Computed values

r2SCAN meta-GGA predicts that Zn₃Ni₄Si [Im3̄m, cubic] has a cell volume per atom of 11 Å³ per atom.
r²SCAN+rVV10 predicts that TlSe-type InTlSe₂ has a cell volume per atom of 28 Å³ per atom. In experiments on InTlSe2 (I4/mcm), the volume is 27.77 Å³/atom (diffraction).